{"formula": "WMn2Si", "sg": "Fm-3m", "case": "Ta substituting for W, 1 in 8", "xc": "r²SCAN", "lattice constant a [angstrom]": 5.759, "mean distance between the dopant and its 8 nearest neighbours [angstrom]": 2.521, "relative variation of the volume per atom [%]": 0.532}
{"formula": "AgZnGaTe3", "sg": "Cm", "xc": "PBEsol", "K0 [GPa]": 49}
{"formula": "Mg4PdBi", "case": "(001) slab, slab thickness of about 10 Å, surface indexed in the ordered cell", "xc": "HISS+SOC", "remark": "doubtful: this k-mesh is coarse for a metal", "vacuum work function [eV]": 3.70}
{"formula": "MgZn3Sn2O8", "sg": "C2/m, no. 12", "case": "V_Sn^{0} center, calculated in a cell of 28 atoms", "xc": "r2SCAN+D3(BJ)-ATM", "net magnetic moment of the simulation cell (spin only) [μB]": 4, "largest single-site spin moment (m_max) [μB]": 0.796}
{"formula": "Ta2Mo2SSe6I", "sg": "Cm", "case": "far pair", "xc": "LDA", "remark": "doubtful: it includes the strain energy of another functional's geometry", "pair interaction energy (negative = attractive) [eV]": 0.163}
{"formula": "Na2AgAsS4", "sg": "I-4, no. 82", "case": "(100) slab, slab thickness = 10.5 Å", "xc": "r²SCAN", "specific surface energy [J/m^2]": 0.21}
{"formula": "Hf3PtCu2Zn3", "sg": "P31m, no. 157", "case": "Pt_Zn^{0} center, calculated in a cell of 27 atoms", "xc": "r²SCAN", "density of states N(E) averaged over approximately EF ± 0.4 eV [states/eV per atom]": 0.639}
{"formula": "Hf4CuZn3", "sg": "P4/mmm, no. 123", "xc": "BEEF-vdW", "remark": "doubtful: it includes the strain energy of another functional's geometry", "ΔHf [eV atom⁻¹]": -0.14}
{"formula": "CsHg2GaSe4", "sg": "I222, no. 23", "case": "(100) slab, slab thickness = 13.3 Å", "xc": "r²SCAN", "specific surface energy [J/m^2]": 0.32}
{"formula": "NdNi2P2", "sg": "I4/mmm, no. 139", "xc": "PBEsol", "lattice constant a [angstrom]": 3.860, "c lattice constant [angstrom]": 9.475, "measured": "a = 3.942, c = 9.461 Å"}
{"formula": "La3InGe", "sg": "Fmmm, no. 69", "xc": "PET-MAD-S 1.6 (machine-learned potential)", "V/N [Å3/atom]": 29.6}
{"formula": "IrAgAuZn6", "sg": "Cm, no. 8", "xc": "PBEsol", "density of states N(E) averaged over approximately EF ± 0.4 eV [states/eV per atom]": 0.260, "mixing enthalpy with respect to C2/m IrAu2Zn6 and C2/m IrAg2Zn6 [meV atom⁻¹]": -5.641}
{"formula": "TaNb3S8", "sg": "R-3m", "xc": "LDA", "remark": "doubtful: it includes the strain energy of another functional's geometry", "mixing enthalpy with respect to R-3m TaS2 and R-3m NbS2 [meV atom⁻¹]": -1.338}
{"formula": "Pt4SSe3Te4", "sg": "Pm, no. 6", "case": "Pt_Te^{0} center (site 3 of 4), calculated in a cell of 24 atoms", "xc": "vdW-DF", "density of states N(E) averaged over approximately EF ± 0.4 eV [states/eV per atom]": 0.292}
{"formula": "GeSi11", "sg": "Fmm2, no. 42", "case": "V_Si^{0} center (site 8 of 8), 36-atom supercell, Ge-rich conditions", "xc": "HSE06", "remark": "doubtful: it includes the strain energy of another functional's geometry", "formation enthalpy [eV]": 4.14}
{"formula": "CuCdBi", "sg": "F-43m", "xc": "BLYP", "V/N [Å3/atom]": 24.5}
{"formula": "LaRu2GeN", "sg": "Cmcm", "case": "(100) surface, 5.9 Å film", "xc": "r²SCAN", "vacuum work function [eV]": 3.88}
{"formula": "PtSe2Br2", "sg": "C2/m", "xc": "LDA", "remark": "doubtful: it includes the strain energy of another functional's geometry", "ΔHf [eV atom⁻¹]": -0.50}
{"formula": "NbCu2", "sg": "Immm", "xc": "PBEsol", "remark": "doubtful: it relaxed to a cell whose proportions differ from the given one's by over 8%", "density of states N(E) averaged over approximately EF ± 0.4 eV [states/eV per atom]": 0.541}
{"formula": "AgBiCr2O8", "sg": "I-4, no. 82", "case": "vanadium-for-chromium substitution (site 1 of 2), on 1 of 8 sublattice sites", "xc": "DD-r2SCANH", "net magnetic moment of the simulation cell (spin only) [μB]": 1}
{"formula": "La2Ni3PdAu3", "sg": "Cm", "xc": "r²SCAN", "remark": "doubtful: the cell and its end members may not have kept one structure", "mixing enthalpy with respect to Fmmm La2Ni3Pd4 and Fmmm La2Ni3Au4 [meV atom⁻¹]": -10.30}
{"formula": "Cs2GeSe3", "sg": "C2/m, no. 12", "xc": "HSE06", "theoretical largest gap near EF [eV]": 2.690, "theoretical highest occupied to lowest unoccupied eigenvalue gap [eV]": 2.690}
{"formula": "LiCaAs", "sg": "P4/nmm, no. 129", "xc": "HISS", "theoretical band gap Eg [eV]": 2.06}
{"formula": "TiIrZn2", "sg": "P21/m, no. 11", "case": "(010) slab, slab thickness = 8.5 Å", "xc": "PBEsol", "vacuum work function [eV]": 4.62}
{"formula": "AuCu3Al2", "sg": "I41/amd, no. 141", "xc": "PET-OMat-S (machine-learned potential)", "ΔHf [eV atom⁻¹]": -0.24}
{"formula": "Ta2NbIn2Se6", "sg": "C2, no. 5", "case": "Pb_Ta center, on 1 of 6 sublattice sites", "xc": "MS1", "remark": "doubtful: it includes the strain energy of another functional's geometry", "substitution energy E_sub [eV]": 3.26}
{"formula": "LiYbPb", "sg": "P-6m2, no. 187", "case": "(11-20) slab, slab thickness = 9.7 Å", "xc": "LDA", "remark": "doubtful: it includes the strain energy of another functional's geometry", "specific surface energy [J/m^2]": 0.86}
{"formula": "AgAl6", "sg": "R-3m, no. 166", "case": "Pb_Ag center, on 1 of 4 sublattice sites", "xc": "r²SCAN", "lattice constant a [angstrom]": 2.876, "c lattice constant [angstrom]": 48.87, "mean distance between the dopant and its 12 nearest neighbours [angstrom]": 2.953, "relative variation of the volume per atom [%]": 3.395}
{"formula": "Ni10Au2In3Co", "sg": "Pmmm, no. 47", "xc": "r²SCAN", "ΔHf [eV atom⁻¹]": 0.03}
{"formula": "ScRuNiSi2", "sg": "I-4m2, no. 119", "case": "Si_Ni^{0} center, calculated in a cell of 25 atoms", "xc": "HSE06", "density of states N(E) averaged over approximately EF ± 0.4 eV [states/eV per atom]": 0.342}
{"formula": "PdFeOTe", "sg": "P4/nmm, no. 129", "xc": "LDA", "density of states N(E) averaged over approximately EF ± 0.2 eV [states/eV per atom]": 0.806, "spin polarization around the Fermi energy [%]": -37.96, "largest single-site spin moment (m_max) [μB]": 2.615}
{"formula": "Sc2PdAg", "sg": "Fm-3m, no. 225", "case": "(110) slab, slab thickness = 9.4 Å", "xc": "r2SCAN+rVV10+SOC", "theoretical band gap Eg [eV]": 0.00}